First-principles data

According to DFT (PBEsol), Mg3Zn4O7 in R3m has an elastic Debye temperature of 451.1 K.
At the HSE12s level, Ag$_3$BaSi in R3m shows a density of states within about 0.2 eV of the Fermi level of 0.332 states/eV per atom.
At the DFT (LDA) level, Fe$_3$VZr$_2$ in R$\bar{3}$m (remark: doubtful: it relaxed to a cell whose proportions differ from the given one's by over 8%) shows a density of states within about 0.2 eV of the Fermi level of 1.075 states/eV per atom, a spin polarisation near the Fermi level of -17.02 % and a largest spin moment on one atom of 0.338 μB.
According to DD-r2SCANH+SOC, SbP$_3$ in R3 has a computed band gap of 1.1 eV.
According to HSE12s, AuVHf$_2$ in P4/mmm has an elastic constant C13 of 117.6 GPa, an elastic constant C33 of 170.9 GPa, an elastic constant C44 of 59.92 GPa, a Poisson's ratio (Hill average) of 0.367, a longitudinal speed of sound in a polycrystal of 3.810 km/s and a transverse speed of sound in a polycrystal of 1.744 km/s.
According to hybrid DFT (HSE06), ZnHf$_2$ in I4/mmm has a density of states within about 0.2 eV of the Fermi level of 0.539 states/eV per atom and a mean Fermi velocity of 4.952 10⁵ m/s.
At the DFT (PBEsol) level, L12 TiCo3 in Pm-3m (-1.5% biaxial strain in the (001) plane) (remark: doubtful: the cells may be in different spin or electronic states, so their differences needn't come from the stated change) shows a volume of 11 Å³/atom. In the lab, unstrained TiCo3 (Pm-3m) shows a volume of 11.80 Å³/atom (diffraction).
At the DD-r2SCANH+SOC level, Ga$_2$MgGeN$_4$ in I$\bar{4}$2m (in the MgGa$_2$SnN$_4$ lattice) shows a computed band gap of 3.2 eV.
According to DFT (PBEsol), Ta$_2$VB$_2$ in P4/mbm has a formation energy of -0.8 eV/atom.
At the hybrid DFT (HSE06) level, Al$_2$In$_2$NP$_3$ in Pmm2 (+3% uniaxial strain parallel to [010]) shows a longest distance from P to its first shell of neighbours of 2.525 Å and a mean transverse strain of -0.843 %.
According to hybrid DFT (HSE06), Al$_4$TiSc in F$\bar{4}$3m has a volume of 17 Å³/atom.
According to BEEF-vdW, InLi$_3$ in Fm$\bar{3}$m (pressure: 3 GPa) has a volume of 17 Å³/atom.
According to PET-OMat-S (machine-learned potential), AgNi$_2$Fe in R$\bar{3}$m has a volume of 13 Å³/atom.
According to DFT (PBEsol), Zn$_3$Mg$_3$S$_2$Te$_2$Se$_2$ in Cm has a volume of 25 Å³/atom.
According to SCAN, PdFe$_3$P in Pm$\bar{3}$m has a density of states within about 0.2 eV of the Fermi level of 1.109 states/eV per atom, a spin polarisation near the Fermi level of -69.50 % and a largest spin moment on one atom of 2.821 μB.
At the DFT (r2SCAN) level, Ti$_5$S$_4$ in I4/m shows a density of 4.122 g/cm³, a mean distance to the nearest neighbour of 2.473 Å, a lattice constant a of 9.382 Å, a lattice constant c of 3.365 Å and a mean distance from the Ti site to its first shell of neighbours of 2.608 Å.
According to HSE03, CaLiAs in P4/nmm has a computed smallest direct gap of 1.671 eV.
According to DFT (r2SCAN), Pd$_3$Al in Pm$\bar{3}$m has a lowest optical phonon at the zone centre (negative if imaginary) of 123.1 cm⁻¹.
According to r2SCAN+SOC, Au$_2$Mn in I4/mmm has a density of states within about 0.2 eV of the Fermi level of 0.315 states/eV per atom, a largest spin moment on one atom of 4.103 μB and a largest orbital moment on one atom, in size of 0.011 μB. In the lab, it shows an ordered moment of 3.5 μB (for Mn).
At the DFT (PBEsol) level, Bi$_4$Ga$_4$CdSe in R3m shows a volume of 31 Å³/atom.
According to rev-vdW-DF2, SnPb$_4$S$_3$Se$_2$ in Imm2 (-2% (100) biaxial strain) has a computed band gap of 0.0 eV.
According to DFT (r2SCAN), Au$_5$Ta in C2/m (pressure: 12 GPa) has a lowest optical phonon at the zone centre (negative if imaginary) of 49.42 cm⁻¹.
According to HISS, BAl3N2P2 in P3m1 has a volume of 14 Å³/atom.
At the DFT (r2SCAN) level, Ga$_3$RuSc$_3$Ge$_2$ in P$\bar{6}$2m shows a formation energy of -0.8 eV/atom.